DFT results

Crystal; Symmetry; Case; Theory; Remark; Result; lab value
Mg3ZnO4; Cm; Na substituting for Mg (site 1 of 3), 1 in 12; MS0; doubtful: it includes the strain energy of another functional's geometry; substitution energy 4.60 eV; -
monoclinic Al3 In1 P2 Sb2; #5; -; DD-RSH-CAM; -; calculated band gap 1.72 eV; -
tetragonal Cr1 Hf2 Si2; #127; Ti incorporated on the Cr sublattice, 1 of 6 replaced; HSE06; -; density of states within about 0.4 eV of the Fermi level 0.316 states/eV per atom; -
tetragonal As1 Ga3 P1 Sb1; #115; Se incorporated on the As sublattice, 1 of 4 replaced; r2SCAN+D3(BJ)-ATM; doubtful; substitution energy 0.53 eV; -
YGaN2; P3m1; (11-20) surface, 3.5 Å film; PBEsol; -; ionization potential 3.72 eV; -
rhombohedral Al3 Ni1 Ta2; #166; Si incorporated on the Al sublattice, 1 of 12 replaced; optPBE-vdW; -; substitution energy -0.20 eV; -
orthorhombic Cd1 Se4 Zn3; #38; -; B1WC; -; median energy of the optical transitions 6.085 eV; -
TiMnRhCo; F-43m; -; MACE-MPA-0 (machine-learned potential); without LO-TO splitting; top optical phonon 237 cm⁻¹; -
MgO; Fm-3m; -; ωB97X; -; calculated band gap 11.82 eV; band gap 7.77 eV (reflectance)
Ag4Al; I4/m; (110) surface, 9.0 Å film; HSE06; -; calculated band gap 0.00 eV; -
monoclinic Mo1 Ta3 W2; #10; (100) surface plane, 8.4 Å slab; PBEsol; -; density of states within about 0.2 eV of the Fermi level 0.924 states/eV per atom; -
orthorhombic In2 Ir1 Sr1; #63; (001) surface plane, 4.0 Å slab; HSE06; -; calculated band gap 0.00 eV; -
monoclinic Cd1 Cu1 Ga1 S3; #8; O incorporated on the S sublattice (next to 2 Cd, 1 Cu and 1 Ga), 1 of 18 replaced; HSE06; -; substitution energy -0.73 eV; -
cubic As1 Ni2; #225; (111) surface plane, 9.3 Å slab; SOGGA; -; density of states within about 0.2 eV of the Fermi level 0.797 states/eV per atom; -
tetragonal Ge1 Rh1 Si2 Sr1; #107; Cu incorporated on the Si sublattice, 1 of 10 replaced; HSE06; -; substitution energy 0.98 eV; -
Fe2AlGe; Fm-3m; Sb substituting for Ge, 1 in 8; PBEsol; doubtful; net spin moment of the cell 0.003 μB; -
hexagonal Co1 Pd1; #187; Ni incorporated on the Pd sublattice (site 1 of 2), 25% Ni-doped; PBEsol; doubtful; change in volume per atom -4.239 %; -
Ti2WRh; P4/mmm; -; LDA; -; "density of states within about 0.2 eV of the Fermi level 0.701 states/eV per atom; mean Fermi velocity 3.742 10⁵ m/s"; -
Hf1 Pb1 Pt1; -; (110)-oriented film, ~11 Å thick; r²SCAN; -; work function 4.25 eV; -
Nb3 Ru1; -; (010)-oriented film, thickness ≈ 9 Å, indexed as {110} in the underlying cubic cell, Ta substituted for the outermost Nb; SG4; -; density of states within about 0.2 eV of the Fermi level 0.817 states/eV per atom; -
orthorhombic Fe2 Pb1 Sn2 V1; #65; -; PBEsol; -; volume 18.4 Å³ per atom; -
tetragonal C2 Mn1 Ru1 Y1; #119; neutral vacant Mn site, vs. pure elements, 25 atoms/cell; PBEsol; -; defect formation energy 0.68 eV; -
tetragonal Hf1 In1 Ru2; #123; neutral antisite In on the Hf sublattice, vs. pure elements, 32 atoms/cell; AM05; doubtful: it includes the strain energy of another functional's geometry; defect formation energy 1.79 eV; -
rhombohedral Be1 Cs4 P2; #166; -; PBEsol; -; volume 38.6 Å³ per atom; -